Relaxed structures from a DFT study of interstitial Mo in Ga2O3 (R-3c)

They can include metastable forms and reference structures, such as a clean host or a free molecule. Learned potentials proposed many of the starting structures, and made any amorphous part.

A periodic cell (Ga32MoO48, charge +5, atomic moments summing to 0.9 μB), relaxed in r2SCAN:
81
Lattice="-4.9855 -8.6352 0 -9.971 0 0 -4.9855 -2.8784 -8.9624" pbc="T T T"
Ga -14.955 -8.683 -8.614
Ga -9.917 -8.623 -8.617
Ga -12.489 -4.289 -8.619
O -11.736 -8.672 -7.905
O -14.097 -7.081 -7.909
O -11.532 -5.83 -7.898
O -13.912 -10.114 -7.792
O -8.952 -10.04 -7.831
O -16.667 -8.805 -7.834
O -9.196 -7.003 -7.784
O -6.614 -5.676 -7.788
O -14.256 -4.471 -7.78
O -9.072 -4.38 -7.789
O -6.722 -2.899 -7.788
O -11.747 -2.744 -7.824
Ga -7.448 -7.286 -7.055
Ga -10.046 -2.85 -7.066
Ga -4.915 -2.812 -7.06
Ga -12.458 -7.192 -6.8
Ga -7.487 -4.314 -6.628
Ga -17.446 -10.079 -6.415
Ga -12.468 -10.017 -6.378
Ga -14.901 -5.762 -6.376
Ga -10.001 -5.807 -6.381
O -10.712 -10.216 -5.66
O -15.928 -7.198 -5.664
O -10.705 -4.183 -5.655
O -15.672 -10.197 -5.63
O -8.236 -8.485 -5.617
O -13.462 -2.912 -5.616
O -13.199 -8.499 -5.547
O -10.951 -7.196 -5.544
O -13.214 -5.896 -5.548
O -8.225 -5.756 -5.509
O -5.909 -4.282 -5.492
O -8.307 -2.931 -5.51
Ga -14.929 -8.603 -4.766
Ga -9.984 -8.643 -4.764
Ga -12.44 -4.342 -4.767
Ga -7.481 -7.308 -4.219
Ga -10.054 -2.777 -4.241
Ga -4.876 -2.848 -4.205
Ga -12.447 -7.203 -4.041
Mo -7.504 -4.336 -4.045
O -6.443 -8.659 -3.41
O -9.193 -7.288 -3.365
O -4.016 -4.339 -3.369
O -11.723 -3.031 -3.414
O -9.166 -1.337 -3.369
O -4.214 -1.27 -3.407
O -11.462 -8.663 -3.323
O -14.2 -7.325 -3.32
O -6.659 -5.794 -3.303
O -11.677 -5.618 -3.325
O -9.132 -4.26 -3.32
O -6.545 -2.94 -3.253
Ga -2.476 -1.443 -2.716
Ga -7.471 -1.431 -2.45
Ga -9.991 -5.816 -2.425
Ga -4.931 -5.759 -2.438
Ga -9.977 -8.653 -1.952
Ga -14.928 -8.62 -1.953
Ga -12.44 -4.341 -1.955
O -8.202 -8.742 -1.214
O -3.271 -2.757 -1.214
O -10.916 -1.476 -1.216
O -13.219 -8.785 -1.087
O -10.699 -7.094 -1.078
O -8.467 -5.788 -1.073
O -13.427 -5.743 -1.084
O -5.691 -4.463 -1.055
O -10.732 -4.441 -1.062
O -8.237 -2.727 -1.064
O -5.728 -7.106 -1.043
O -5.929 -1.428 -1.039
Ga -7.463 -4.325 -0.551
Ga -12.455 -7.204 -0.308
Ga -7.475 -7.24 -0.308
Ga -9.988 -2.858 -0.304
Ga -4.936 -2.871 -0.31
Ga -2.474 -1.446 -0.1

A periodic cell (Ga32MoO48, charge +3, net moment 3 μB), relaxed in HSE06 with forces of up to 0.26 eV/Å left:
81
Lattice="-4.9855 -8.6352 0 -9.971 0 0 -4.9855 -2.8784 -8.9624" pbc="T T T"
Ga -14.916 -8.693 -8.662
Ga -12.4 -4.342 -8.669
Ga -7.453 -4.348 -8.666
Ga -9.914 -8.679 -8.392
O -14.083 -7.11 -7.927
O -6.489 -5.843 -7.925
O -14.178 -4.426 -7.926
O -13.934 -10.122 -7.837
O -8.916 -10.115 -7.758
O -11.668 -8.854 -7.776
O -16.612 -8.781 -7.769
O -9.18 -7.077 -7.774
O -11.477 -5.776 -7.772
O -9.168 -4.494 -7.812
O -11.677 -2.785 -7.819
O -6.682 -2.834 -7.771
Ga -12.392 -7.276 -7.075
Ga -7.449 -7.234 -6.998
Ga -9.937 -2.921 -7.024
Ga -4.937 -2.905 -6.995
Ga -14.906 -5.798 -6.851
Ga -17.411 -10.123 -6.396
Ga -12.431 -10.144 -6.407
Ga -9.91 -5.784 -6.396
O -15.697 -10.29 -5.587
O -10.684 -10.285 -5.57
O -13.226 -8.566 -5.623
O -8.159 -8.53 -5.569
O -10.875 -7.268 -5.631
O -15.746 -7.154 -5.569
O -8.158 -5.943 -5.552
O -5.722 -4.387 -5.578
O -10.66 -4.235 -5.574
O -8.446 -2.9 -5.58
O -13.326 -5.809 -5.539
O -13.439 -2.929 -5.549
Ga -14.954 -8.769 -4.801
Ga -12.351 -4.269 -4.758
Ga -7.517 -4.314 -4.78
Ga -9.904 -8.701 -4.747
Ga -4.993 -5.767 -4.432
Mo -12.397 -7.237 -4.228
Ga -9.926 -2.91 -4.157
Ga -7.523 -7.264 -4.12
Ga -4.95 -2.832 -4.117
O -6.44 -8.647 -3.373
O -6.685 -3.082 -3.36
O -9.178 -1.297 -3.359
O -11.378 -8.754 -3.322
O -9.216 -7.354 -3.334
O -14.252 -7.173 -3.263
O -6.587 -5.732 -3.325
O -11.673 -5.55 -3.302
O -8.927 -4.353 -3.34
O -4.122 -4.415 -3.322
O -11.679 -3.024 -3.34
O -4.156 -1.325 -3.338
Ga -9.927 -5.786 -2.506
Ga -7.433 -1.482 -2.523
Ga -2.447 -1.454 -2.523
Ga -4.949 -5.781 -2.016
Ga -14.924 -8.665 -1.918
Ga -9.939 -8.675 -1.892
Ga -12.388 -4.342 -1.884
Ga -7.451 -4.336 -1.915
O -8.183 -2.753 -1.15
O -13.176 -8.764 -1.14
O -8.189 -8.807 -1.102
O -10.693 -7.092 -1.099
O -8.387 -5.807 -1.129
O -10.653 -4.492 -1.117
O -3.233 -2.801 -1.128
O -10.935 -1.463 -1.147
O -5.925 -1.49 -1.081
O -5.683 -7.164 -0.955
O -13.36 -5.734 -0.956
O -5.779 -4.467 -0.966
Ga -9.927 -2.894 -0.5
Ga -12.401 -7.245 -0.253
Ga -7.462 -7.249 -0.257
Ga -4.937 -2.895 -0.247

A periodic cell (Ga32MoO48, charge +2, net moment 2 μB), relaxed in HSE06 with forces of up to 0.23 eV/Å left:
81
Lattice="-4.9855 -8.6352 0 -9.971 0 0 -4.9855 -2.8784 -8.9624" pbc="T T T"
Ga -9.989 -8.655 -8.677
Ga -12.488 -4.304 -8.676
Ga -7.47 -4.315 -8.676
Ga -14.968 -8.633 -8.439
O -9.002 -10.075 -7.851
O -9.181 -7.074 -7.906
O -11.525 -5.793 -7.905
O -9.24 -4.4 -7.904
O -13.967 -10.072 -7.82
O -16.713 -8.781 -7.818
O -11.705 -8.748 -7.815
O -14.222 -7.048 -7.816
O -6.527 -5.753 -7.816
O -14.21 -4.448 -7.848
O -11.714 -2.766 -7.816
O -6.735 -2.747 -7.85
Ga -12.497 -7.2 -7.006
Ga -7.476 -7.214 -7.007
Ga -9.974 -2.855 -7.008
Ga -4.997 -2.88 -7.04
Ga -9.982 -5.754 -6.825
Ga -17.466 -10.085 -6.424
Ga -12.464 -10.075 -6.424
Ga -14.973 -5.749 -6.423
O -15.722 -10.196 -5.604
O -10.746 -10.236 -5.608
O -13.243 -8.513 -5.603
O -8.233 -8.509 -5.625
O -15.941 -7.205 -5.602
O -13.238 -5.903 -5.623
O -8.205 -5.85 -5.554
O -10.796 -4.175 -5.553
O -5.726 -4.185 -5.607
O -13.477 -2.859 -5.607
O -8.478 -2.865 -5.624
O -10.95 -7.254 -5.549
Ga -9.945 -8.738 -4.791
Ga -14.968 -8.637 -4.772
Ga -12.582 -4.302 -4.79
Ga -7.423 -4.235 -4.791
Mo -9.983 -5.758 -4.426
Ga -12.553 -7.275 -4.169
Ga -7.383 -7.226 -4.169
Ga -4.997 -2.88 -4.186
Ga -10.011 -2.771 -4.169
O -6.485 -8.667 -3.353
O -9.152 -7.393 -3.416
O -14.249 -7.33 -3.354
O -11.815 -5.656 -3.415
O -4.036 -4.31 -3.357
O -8.979 -4.22 -3.419
O -6.716 -2.994 -3.356
O -9.213 -1.273 -3.352
O -4.24 -1.331 -3.355
O -11.486 -8.641 -3.345
O -6.737 -5.617 -3.346
O -11.725 -3.013 -3.344
Ga -5.001 -5.764 -2.537
Ga -7.494 -1.435 -2.536
Ga -2.497 -1.44 -2.536
Ga -9.984 -5.764 -2.092
Ga -9.984 -8.666 -1.955
Ga -12.497 -4.307 -1.956
Ga -7.469 -4.307 -1.957
Ga -14.968 -8.637 -1.919
O -13.229 -8.768 -1.111
O -8.249 -8.755 -1.136
O -5.757 -7.069 -1.111
O -13.445 -5.763 -1.136
O -5.746 -4.466 -1.14
O -8.258 -2.763 -1.136
O -3.253 -2.739 -1.139
O -10.963 -1.444 -1.109
O -5.995 -1.443 -1.137
O -10.725 -7.129 -1.043
O -8.431 -5.717 -1.041
O -10.795 -4.439 -1.04
Ga -4.997 -2.883 -0.5
Ga -12.498 -7.203 -0.282
Ga -7.476 -7.214 -0.282
Ga -9.976 -2.859 -0.281

A periodic cell (Ga32MoO48, charge +1, net moment 1 μB), relaxed in HSE06 with forces of up to 0.18 eV/Å left:
81
Lattice="-4.9855 -8.6352 0 -9.971 0 0 -4.9855 -2.8784 -8.9624" pbc="T T T"
Ga -9.989 -8.657 -8.677
Ga -12.489 -4.303 -8.676
Ga -7.47 -4.314 -8.677
Ga -14.968 -8.633 -8.433
O -9.18 -7.075 -7.912
O -11.53 -5.794 -7.909
O -9.239 -4.397 -7.907
O -13.966 -10.076 -7.818
O -9.003 -10.077 -7.849
O -16.717 -8.781 -7.815
O -11.703 -8.75 -7.812
O -14.221 -7.045 -7.811
O -6.525 -5.751 -7.817
O -14.21 -4.446 -7.846
O -11.717 -2.765 -7.813
O -6.734 -2.747 -7.849
Ga -12.495 -7.201 -7.005
Ga -7.477 -7.211 -7.008
Ga -9.975 -2.857 -7.007
Ga -4.998 -2.88 -7.039
Ga -9.982 -5.755 -6.831
Ga -17.467 -10.085 -6.422
Ga -12.464 -10.075 -6.424
Ga -14.971 -5.749 -6.421
O -15.721 -10.193 -5.603
O -10.745 -10.239 -5.607
O -13.243 -8.515 -5.602
O -8.233 -8.511 -5.623
O -15.937 -7.203 -5.6
O -13.236 -5.902 -5.62
O -8.193 -5.853 -5.55
O -5.726 -4.185 -5.606
O -13.476 -2.859 -5.603
O -8.475 -2.864 -5.622
O -10.954 -7.262 -5.544
O -10.797 -4.165 -5.548
Ga -9.944 -8.741 -4.79
Ga -14.967 -8.635 -4.774
Ga -12.58 -4.302 -4.788
Ga -7.424 -4.236 -4.791
Mo -9.982 -5.758 -4.433
Ga -12.55 -7.276 -4.169
Ga -7.385 -7.224 -4.172
Ga -4.998 -2.882 -4.185
Ga -10.013 -2.77 -4.17
O -6.486 -8.666 -3.357
O -9.153 -7.397 -3.42
O -14.248 -7.33 -3.354
O -11.819 -5.653 -3.417
O -4.038 -4.312 -3.358
O -8.98 -4.218 -3.424
O -6.716 -2.994 -3.356
O -9.214 -1.272 -3.353
O -4.241 -1.333 -3.356
O -11.49 -8.644 -3.346
O -6.737 -5.617 -3.347
O -11.726 -3.011 -3.344
Ga -5.002 -5.765 -2.538
Ga -7.495 -1.436 -2.535
Ga -2.497 -1.439 -2.537
Ga -9.984 -5.762 -2.088
Ga -9.984 -8.664 -1.956
Ga -12.497 -4.309 -1.954
Ga -7.471 -4.308 -1.957
Ga -14.968 -8.637 -1.92
O -13.23 -8.768 -1.111
O -8.246 -8.756 -1.14
O -5.757 -7.07 -1.114
O -13.446 -5.765 -1.135
O -5.746 -4.469 -1.145
O -8.26 -2.761 -1.14
O -3.25 -2.738 -1.143
O -10.962 -1.442 -1.111
O -5.996 -1.44 -1.139
O -10.726 -7.131 -1.041
O -8.427 -5.716 -1.038
O -10.796 -4.437 -1.035
Ga -4.997 -2.884 -0.507
Ga -12.498 -7.203 -0.281
Ga -7.475 -7.215 -0.282
Ga -9.977 -2.857 -0.28

A periodic cell (Ga32MoO48), relaxed in HSE06 with forces of up to 0.29 eV/Å left:
81
Lattice="-4.9855 -8.6352 0 -9.971 0 0 -4.9855 -2.8784 -8.9624" pbc="T T T"
Ga -9.99 -8.656 -8.69
Ga -12.486 -4.299 -8.683
Ga -7.483 -4.322 -8.659
Ga -14.961 -8.648 -8.484
O -9.001 -10.077 -7.863
O -9.2 -7.084 -7.906
O -11.563 -5.814 -7.945
O -14.206 -4.444 -7.862
O -9.249 -4.418 -7.887
O -6.719 -2.753 -7.861
O -13.966 -10.086 -7.836
O -16.709 -8.767 -7.836
O -11.712 -8.766 -7.84
O -14.22 -7.061 -7.84
O -6.514 -5.755 -7.826
O -11.706 -2.771 -7.802
Ga -12.504 -7.227 -6.99
Ga -7.489 -7.198 -6.994
Ga -9.95 -2.865 -6.963
Ga -4.982 -2.88 -7.037
Ga -10.072 -5.789 -6.791
Ga -17.421 -10.091 -6.421
Ga -12.429 -10.065 -6.428
Ga -14.964 -5.752 -6.433
O -8.2 -8.528 -5.666
O -13.223 -5.893 -5.683
O -8.416 -2.839 -5.654
O -10.701 -10.24 -5.617
O -15.697 -10.135 -5.608
O -13.251 -8.535 -5.615
O -15.89 -7.207 -5.601
O -8.072 -5.869 -5.557
O -5.699 -4.18 -5.62
O -13.441 -2.868 -5.612
O -11.033 -7.42 -5.531
O -10.738 -3.979 -5.473
Ga -9.882 -8.715 -4.792
Ga -14.936 -8.629 -4.765
Ga -12.519 -4.318 -4.821
Ga -7.412 -4.225 -4.812
Mo -9.895 -5.763 -4.464
Ga -12.466 -7.263 -4.17
Ga -7.345 -7.192 -4.176
Ga -4.975 -2.872 -4.194
Ga -10 -2.798 -4.128
O -11.944 -5.573 -3.473
O -8.845 -4.194 -3.454
O -9.054 -7.479 -3.432
O -14.197 -7.336 -3.356
O -6.666 -2.971 -3.355
O -4.215 -1.345 -3.355
O -6.449 -8.653 -3.342
O -11.474 -8.646 -3.287
O -6.678 -5.624 -3.322
O -4.061 -4.279 -3.346
O -11.714 -2.968 -3.287
O -9.192 -1.283 -3.34
Ga -4.962 -5.763 -2.547
Ga -7.471 -1.453 -2.533
Ga -2.486 -1.409 -2.526
Ga -10.098 -5.781 -2.149
Ga -9.969 -8.653 -1.975
Ga -12.511 -4.283 -1.991
Ga -7.486 -4.336 -1.982
Ga -14.954 -8.638 -1.925
O -13.228 -8.766 -1.097
O -8.243 -8.766 -1.126
O -5.752 -7.077 -1.111
O -13.445 -5.759 -1.138
O -8.471 -5.74 -1.065
O -5.759 -4.469 -1.13
O -8.259 -2.768 -1.147
O -3.26 -2.737 -1.115
O -10.954 -1.434 -1.097
O -5.981 -1.437 -1.121
O -10.742 -7.148 -1.017
O -10.819 -4.431 -1.038
Ga -5.004 -2.89 -0.468
Ga -12.504 -7.199 -0.267
Ga -7.484 -7.208 -0.294
Ga -9.978 -2.867 -0.292

A periodic cell (Ga32MoO48), relaxed in HSE06 with forces of up to 0.10 eV/Å left:
81
Lattice="-4.9855 -8.6352 0 -9.971 0 0 -4.9855 -2.8784 -8.9624" pbc="T T T"
Ga -9.983 -8.654 -8.687
Ga -12.477 -4.304 -8.681
Ga -7.465 -4.313 -8.676
Ga -14.954 -8.642 -8.455
O -9.148 -7.09 -7.955
O -11.538 -5.808 -7.958
O -8.994 -10.082 -7.868
O -14.206 -4.441 -7.866
O -9.229 -4.379 -7.945
O -6.715 -2.745 -7.863
O -13.96 -10.083 -7.827
O -16.702 -8.778 -7.825
O -11.693 -8.749 -7.811
O -14.21 -7.052 -7.828
O -6.518 -5.747 -7.807
O -11.708 -2.774 -7.8
Ga -12.483 -7.194 -6.98
Ga -7.476 -7.21 -6.984
Ga -9.959 -2.875 -6.972
Ga -4.984 -2.877 -7.039
Ga -9.972 -5.767 -6.849
Ga -17.432 -10.099 -6.426
Ga -12.444 -10.057 -6.432
Ga -14.978 -5.755 -6.432
O -8.215 -8.538 -5.678
O -13.248 -5.882 -5.681
O -8.438 -2.851 -5.675
O -15.707 -10.161 -5.604
O -10.721 -10.227 -5.615
O -13.259 -8.533 -5.609
O -15.885 -7.225 -5.602
O -5.708 -4.175 -5.617
O -13.465 -2.86 -5.607
O -11.065 -7.356 -5.476
O -8.036 -5.9 -5.498
O -10.809 -4.018 -5.474
Ga -9.9 -8.709 -4.806
Ga -14.946 -8.646 -4.766
Ga -12.569 -4.324 -4.803
Ga -7.422 -4.222 -4.82
Mo -9.95 -5.761 -4.476
Ga -7.351 -7.193 -4.168
Ga -4.982 -2.867 -4.195
Ga -12.499 -7.291 -4.148
Ga -10.024 -2.809 -4.143
O -9.099 -7.478 -3.474
O -11.915 -5.609 -3.477
O -8.848 -4.18 -3.489
O -4.051 -4.284 -3.351
O -6.668 -2.978 -3.358
O -4.224 -1.343 -3.359
O -11.49 -8.659 -3.279
O -6.461 -8.657 -3.348
O -14.219 -7.344 -3.348
O -6.679 -5.634 -3.293
O -11.717 -2.975 -3.278
O -9.206 -1.293 -3.349
Ga -4.959 -5.764 -2.535
Ga -7.484 -1.464 -2.532
Ga -2.497 -1.411 -2.528
Ga -10.031 -5.757 -2.111
Ga -9.978 -8.643 -1.979
Ga -12.486 -4.293 -1.982
Ga -7.476 -4.339 -1.986
Ga -14.955 -8.639 -1.922
O -8.237 -8.745 -1.151
O -13.432 -5.769 -1.154
O -8.258 -2.773 -1.16
O -13.228 -8.773 -1.095
O -5.741 -7.078 -1.098
O -5.744 -4.471 -1.137
O -3.25 -2.732 -1.133
O -10.952 -1.433 -1.095
O -5.984 -1.436 -1.133
O -10.725 -7.145 -1.003
O -8.429 -5.718 -1.018
O -10.818 -4.423 -1.003
Ga -4.997 -2.884 -0.506
Ga -12.492 -7.202 -0.274
Ga -7.474 -7.207 -0.285
Ga -9.968 -2.864 -0.283

A periodic cell (Ga32MoO48, net moment 2 μB), relaxed in HSE06 with forces of up to 0.21 eV/Å left:
81
Lattice="-4.9855 -8.6352 0 -9.971 0 0 -4.9855 -2.8784 -8.9624" pbc="T T T"
Ga -9.974 -8.648 -8.676
Ga -12.48 -4.304 -8.678
Ga -7.456 -4.317 -8.68
Ga -14.96 -8.629 -8.443
O -8.995 -10.08 -7.86
O -9.177 -7.071 -7.905
O -11.529 -5.788 -7.912
O -14.206 -4.444 -7.853
O -9.218 -4.387 -7.909
O -6.718 -2.746 -7.858
O -13.961 -10.074 -7.828
O -16.708 -8.771 -7.825
O -11.691 -8.754 -7.814
O -14.202 -7.048 -7.824
O -6.512 -5.757 -7.823
O -11.71 -2.758 -7.819
Ga -12.475 -7.2 -6.989
Ga -7.477 -7.209 -6.987
Ga -9.966 -2.856 -6.995
Ga -4.987 -2.879 -7.038
Ga -9.986 -5.727 -6.813
Ga -17.449 -10.094 -6.425
Ga -12.448 -10.065 -6.425
Ga -14.971 -5.752 -6.427
O -8.452 -2.854 -5.651
O -15.71 -10.161 -5.607
O -10.73 -10.238 -5.61
O -13.24 -8.526 -5.603
O -8.219 -8.538 -5.645
O -15.898 -7.216 -5.605
O -13.24 -5.899 -5.65
O -5.731 -4.186 -5.611
O -13.472 -2.867 -5.613
O -10.997 -7.321 -5.525
O -8.093 -5.917 -5.523
O -10.808 -4.069 -5.544
Ga -9.92 -8.732 -4.786
Ga -14.947 -8.627 -4.768
Ga -12.565 -4.318 -4.804
Ga -7.445 -4.243 -4.799
Mo -9.971 -5.756 -4.446
Ga -12.499 -7.269 -4.166
Ga -7.38 -7.202 -4.164
Ga -4.995 -2.888 -4.193
Ga -10.015 -2.78 -4.18
O -11.881 -5.591 -3.455
O -6.468 -8.653 -3.351
O -9.124 -7.479 -3.431
O -14.214 -7.328 -3.352
O -4.053 -4.299 -3.356
O -8.92 -4.167 -3.448
O -6.695 -2.983 -3.358
O -4.228 -1.362 -3.354
O -9.208 -1.274 -3.353
O -11.489 -8.657 -3.319
O -6.707 -5.619 -3.321
O -11.717 -2.981 -3.325
Ga -4.976 -5.762 -2.537
Ga -7.49 -1.447 -2.537
Ga -2.49 -1.427 -2.539
Ga -9.95 -5.795 -2.12
Ga -9.971 -8.666 -1.972
Ga -12.466 -4.311 -1.98
Ga -7.468 -4.311 -1.977
Ga -14.954 -8.637 -1.926
O -13.222 -8.771 -1.106
O -8.231 -8.762 -1.139
O -5.736 -7.072 -1.111
O -13.43 -5.759 -1.136
O -5.742 -4.467 -1.136
O -8.247 -2.76 -1.142
O -3.233 -2.748 -1.136
O -10.946 -1.438 -1.105
O -5.977 -1.443 -1.132
O -10.72 -7.142 -1.042
O -8.403 -5.724 -1.038
O -10.77 -4.445 -1.048
Ga -4.98 -2.888 -0.503
Ga -12.486 -7.202 -0.283
Ga -7.459 -7.214 -0.283
Ga -9.967 -2.868 -0.287

A periodic cell (Ga32MoO48, charge +6), relaxed in DD-RSH-CAM with forces of up to 0.38 eV/Å left:
81
Lattice="-4.9855 -8.6352 0 -9.971 0 0 -4.9855 -2.8784 -8.9624" pbc="T T T"
Ga -12.432 -10.039 -8.781
Ga -7.481 -4.247 -8.671
Ga -15.046 -8.572 -8.6
Ga -9.914 -8.617 -8.593
Ga -12.45 -4.166 -8.544
O -9.275 -6.964 -7.951
O -9.008 -10.076 -7.876
O -16.772 -8.708 -7.902
O -14.204 -7.029 -7.882
O -11.504 -5.667 -7.866
O -6.516 -5.684 -7.867
O -14.211 -4.418 -7.877
O -9.219 -4.319 -7.877
O -14.001 -9.933 -7.755
O -11.631 -8.672 -7.783
O -11.685 -2.625 -7.832
O -6.745 -2.75 -7.704
Ga -7.537 -7.12 -7.263
Ga -12.474 -7.113 -7.019
Ga -4.965 -2.855 -6.998
Ga -9.978 -2.792 -6.992
Ga -17.451 -10.027 -6.436
Ga -14.935 -5.711 -6.433
Ga -10.033 -5.675 -6.443
Ga -12.459 -10.007 -6.187
O -8.324 -8.452 -5.733
O -15.915 -7.175 -5.692
O -8.241 -5.796 -5.743
O -15.726 -10.112 -5.563
O -13.196 -8.426 -5.564
O -10.928 -7.119 -5.59
O -13.219 -5.831 -5.614
O -5.729 -4.164 -5.569
O -10.712 -4.11 -5.599
O -13.448 -2.825 -5.608
O -10.728 -10.187 -5.522
O -8.487 -2.806 -5.543
Ga -7.488 -4.268 -4.98
Ga -14.935 -8.561 -4.802
Ga -9.989 -8.594 -4.805
Ga -12.452 -4.255 -4.807
Ga -7.505 -7.158 -4.66
Ga -12.46 -7.112 -4.24
Ga -9.992 -2.797 -4.202
Ga -4.929 -2.812 -4.209
O -11.41 -8.494 -3.371
O -6.635 -8.514 -3.367
O -14.199 -7.349 -3.356
O -11.783 -5.557 -3.369
O -11.694 -2.985 -3.368
O -9.04 -7.144 -3.336
O -6.688 -5.691 -3.334
O -8.942 -4.311 -3.344
O -4.023 -4.231 -3.34
O -6.774 -2.984 -3.33
O -9.2 -1.272 -3.311
O -4.237 -1.206 -3.33
Ga -4.854 -5.751 -2.656
Ga -10.118 -5.697 -2.581
Ga -2.495 -1.477 -2.591
Ga -7.442 -1.201 -2.591
Ga -7.438 -7.184 -2.261
Mo -7.493 -4.145 -1.982
Ga -14.902 -8.65 -1.906
Ga -10.008 -8.604 -1.905
Ga -12.499 -4.242 -1.947
O -8.23 -5.673 -1.201
O -5.896 -4.306 -1.211
O -13.191 -8.754 -1.106
O -8.233 -8.497 -1.102
O -5.878 -7.081 -1.136
O -10.686 -6.975 -1.14
O -13.551 -5.704 -1.137
O -10.728 -4.419 -1.133
O -8.29 -2.867 -1.114
O -3.27 -2.637 -1.133
O -10.995 -1.376 -1.138
O -6.038 -1.39 -1.142
Ga -12.47 -7.132 -0.315
Ga -10.098 -2.833 -0.23
Ga -4.975 -2.708 -0.246

A periodic cell (Ga32MoO48, charge +5, net moment 1 μB), relaxed in DD-RSH-CAM with forces of up to 0.29 eV/Å left:
81
Lattice="-4.9855 -8.6352 0 -9.971 0 0 -4.9855 -2.8784 -8.9624" pbc="T T T"
Ga -12.455 -10.016 -8.781
Ga -7.461 -4.252 -8.672
Ga -14.996 -8.574 -8.644
Ga -9.918 -8.611 -8.597
Ga -12.457 -4.197 -8.593
O -9.003 -10.065 -7.872
O -16.738 -8.713 -7.913
O -14.185 -7.021 -7.887
O -9.254 -6.969 -7.938
O -11.49 -5.675 -7.858
O -6.486 -5.693 -7.894
O -14.206 -4.403 -7.87
O -9.202 -4.33 -7.862
O -11.625 -8.674 -7.765
O -11.696 -2.649 -7.835
O -14.007 -9.949 -7.728
O -6.741 -2.74 -7.718
Ga -7.502 -7.127 -7.269
Ga -12.468 -7.11 -7.016
Ga -9.989 -2.803 -6.993
Ga -4.963 -2.847 -6.996
Ga -14.933 -5.707 -6.456
Ga -17.452 -10.032 -6.445
Ga -10.016 -5.679 -6.434
Ga -12.461 -10.007 -6.186
O -8.317 -8.454 -5.732
O -15.912 -7.176 -5.696
O -8.224 -5.79 -5.733
O -15.741 -10.117 -5.567
O -13.195 -8.421 -5.565
O -10.923 -7.119 -5.579
O -13.221 -5.832 -5.612
O -5.736 -4.168 -5.571
O -10.715 -4.115 -5.595
O -13.455 -2.821 -5.601
O -10.722 -10.179 -5.542
O -8.494 -2.803 -5.541
Ga -7.489 -4.249 -4.949
Ga -14.933 -8.57 -4.804
Ga -9.989 -8.595 -4.794
Ga -12.463 -4.257 -4.807
Ga -7.5 -7.162 -4.654
Ga -12.459 -7.123 -4.224
Ga -9.997 -2.8 -4.196
Ga -4.957 -2.804 -4.195
O -11.437 -8.524 -3.362
O -6.656 -8.492 -3.357
O -14.207 -7.331 -3.362
O -9.061 -7.152 -3.351
O -11.777 -5.558 -3.369
O -8.938 -4.311 -3.352
O -11.704 -2.979 -3.366
O -6.763 -2.903 -3.353
O -6.703 -5.7 -3.319
O -4.03 -4.232 -3.341
O -9.245 -1.236 -3.347
O -4.238 -1.206 -3.331
Ga -10.104 -5.694 -2.569
Ga -4.857 -5.748 -2.638
Ga -2.5 -1.464 -2.58
Ga -7.485 -1.262 -2.559
Ga -7.484 -7.17 -2.235
Mo -7.448 -4.183 -2.004
Ga -14.912 -8.633 -1.911
Ga -10.032 -8.617 -1.908
Ga -12.493 -4.242 -1.947
O -5.871 -4.343 -1.184
O -8.304 -2.737 -1.193
O -13.2 -8.722 -1.115
O -8.247 -8.525 -1.103
O -5.88 -7.077 -1.138
O -10.704 -6.991 -1.149
O -8.308 -5.752 -1.109
O -13.54 -5.701 -1.133
O -10.725 -4.417 -1.146
O -3.268 -2.646 -1.131
O -10.997 -1.369 -1.145
O -6.018 -1.392 -1.114
Ga -12.462 -7.133 -0.313
Ga -10.022 -2.828 -0.283
Ga -4.968 -2.717 -0.235

A periodic cell (Ga32MoO48, charge +4, net moment 2 μB), relaxed in DD-RSH-CAM with forces of up to 0.28 eV/Å left:
81
Lattice="-4.9855 -8.6352 0 -9.971 0 0 -4.9855 -2.8784 -8.9624" pbc="T T T"
Ga -12.466 -10.015 -8.779
Ga -14.976 -8.584 -8.66
Ga -7.476 -4.261 -8.676
Ga -9.957 -8.563 -8.644
Ga -12.46 -4.217 -8.617
O -9.019 -10.029 -7.886
O -16.718 -8.717 -7.907
O -14.185 -7.022 -7.883
O -9.234 -6.967 -7.907
O -11.492 -5.687 -7.861
O -6.483 -5.695 -7.9
O -14.208 -4.39 -7.86
O -9.216 -4.343 -7.88
O -11.708 -2.658 -7.841
O -14.018 -9.964 -7.717
O -11.644 -8.686 -7.732
O -6.749 -2.747 -7.728
Ga -7.487 -7.133 -7.262
Ga -12.47 -7.106 -7.007
Ga -9.996 -2.816 -7
Ga -4.967 -2.824 -7.006
Ga -17.455 -10.023 -6.453
Ga -14.936 -5.691 -6.457
Ga -10.004 -5.678 -6.455
Ga -12.467 -9.991 -6.189
O -8.307 -8.442 -5.723
O -15.914 -7.165 -5.697
O -8.218 -5.763 -5.72
O -10.72 -10.166 -5.556
O -15.75 -10.111 -5.563
O -10.925 -7.109 -5.576
O -13.224 -5.828 -5.612
O -5.739 -4.16 -5.578
O -10.724 -4.114 -5.609
O -13.457 -2.808 -5.609
O -8.502 -2.791 -5.552
O -13.208 -8.413 -5.548
Ga -7.486 -4.216 -4.91
Ga -14.948 -8.562 -4.789
Ga -9.988 -8.585 -4.797
Ga -12.469 -4.251 -4.811
Ga -7.501 -7.132 -4.646
Ga -12.473 -7.117 -4.205
Ga -9.997 -2.8 -4.2
Ga -4.963 -2.799 -4.192
O -11.443 -8.53 -3.366
O -6.655 -8.491 -3.361
O -9.063 -7.163 -3.355
O -11.761 -5.557 -3.374
O -8.968 -4.304 -3.364
O -4.009 -4.23 -3.364
O -11.7 -2.974 -3.37
O -6.74 -2.898 -3.395
O -14.226 -7.296 -3.346
O -6.725 -5.706 -3.309
O -9.245 -1.228 -3.349
O -4.234 -1.205 -3.339
Ga -10.087 -5.697 -2.569
Ga -4.879 -5.695 -2.582
Ga -2.499 -1.462 -2.575
Ga -7.478 -1.294 -2.564
Ga -7.487 -7.18 -2.224
Ga -12.474 -4.25 -1.956
Mo -7.486 -4.193 -1.987
Ga -14.903 -8.625 -1.909
Ga -10.038 -8.628 -1.91
O -10.714 -7.005 -1.155
O -8.296 -2.695 -1.158
O -13.194 -8.717 -1.121
O -8.25 -8.563 -1.115
O -5.886 -7.102 -1.131
O -8.337 -5.838 -1.069
O -13.486 -5.707 -1.138
O -10.708 -4.419 -1.147
O -5.743 -4.415 -1.132
O -3.253 -2.659 -1.138
O -10.99 -1.37 -1.149
O -6.011 -1.408 -1.125
Ga -12.466 -7.133 -0.312
Ga -10.013 -2.822 -0.286
Ga -4.979 -2.786 -0.286
